Calculated properties

compound; space group; case; method; result; measured
Nb3Co3B; Fd-3m; -; PBE; net magnetization 0.23 μB per atom; -
ZrN; No. 194; -; PBEsol; "lattice constant a 3.164 Å; lattice parameter c 5.440 Å; calculated density 7.408 g/cm3; mean nearest-neighbour distance 2.278 Å"; ZrN (fcc, Fm-3m): density = 7.35 g/cm³
PbFI; -; freestanding sheet, under an in-plane biaxial strain of -1.5%; PBE; computed E_g 2.33 eV; -
delta-WN; P-6m2; at 4 GPa; PBEsol; "near-Fermi-level density of states (DOS, window half-width ≈ 0.2 eV) 0.481 states/eV per atom; mean magnitude of the group velocity on the Fermi surface 7.462 10⁵ m/s"; -
4H-Ge; P63/mmc; +1.5% biaxial strain in the (10-10) plane; Tersoff (force field); atomic volume 23.2 Å3/atom; unstrained Ge (Fd-3m): volume = 22.63 Å³/atom (diffraction)
In3AlN4; Pm; -; HSE06@PBE; computed direct gap E_g,dir 1.241 eV; -
Al2In4N3Sb3; No. 156; -; PBEsol; near-Fermi-level density of states (DOS, window half-width ≈ 0.4 eV) 0.211 states/eV per atom; -
CuPt-type In0.5Ga0.5As; -; -1.5% equibiaxial strain in (0001); PBE; strain perpendicular to the (0001) plane 0.751 %; -